Computed values

Na4NiFe3O8 (space group C2/m) / r2SCAN / cell volume per atom 10.4 Å^3/atom
Th2ZrO6 (space group Immm) / r2SCAN / cell volume per atom 13.4 Å^3/atom
V2FeB6 (space group P6/mmm), non-spin-polarized / PBE / cell volume per atom 7.6 Å^3/atom
RbFeSBr2 (space group Immm) / r²SCAN+rVV10 / cell volume per atom 30.8 Å^3/atom
CaMnRuSi2 (space group P4/nmm) / r2SCAN / cell volume per atom 17.4 Å^3/atom
ScNiIr (space group Imma) / r2SCAN / cell volume per atom 14.9 Å^3/atom
CdInAlTe4 (space group I-4) / r2SCAN / cell volume per atom 34.4 Å^3/atom
SbSe7I (space group P-1) / r²SCAN+D4 / cell volume per atom 31.3 Å^3/atom
Ba2CoTeO6 (space group I4/mmm) / r2SCAN / cell volume per atom 13.5 Å^3/atom
cesium lead trichloride (CsPbCl3) (space group Pnma) / r²SCAN+rVV10 / cell volume per atom 32.5 Å^3/atom; vs measured: CsPbCl3 (Pm-3m): volume = 35.22 Å³/atom (diffraction)
NaCuTe (space group F-43m) / PBE / cell volume per atom 22.4 Å^3/atom; vs measured: NaCuTe (P4/nmm): volume = 22.73 Å³/atom (diffraction)
aluminum metaborate (AlB3O6) (space group P63mc) / r2SCAN / cell volume per atom 10.6 Å^3/atom
Ta2Mo3 (space group I4/mmm), non-spin-polarized / r²SCAN+rVV10 / cell volume per atom 16.3 Å^3/atom
Lu2MgS4 (space group Fd-3m) / r²SCAN+rVV10 / cell volume per atom 23.2 Å^3/atom; vs measured: volume = 23.44 Å³/atom (diffraction)
Be3SbN3 (space group P-3) / r²SCAN+rVV10 / cell volume per atom 11.4 Å^3/atom
Ti4NbO5 (space group C2/m) / r2SCAN / cell volume per atom 10.9 Å^3/atom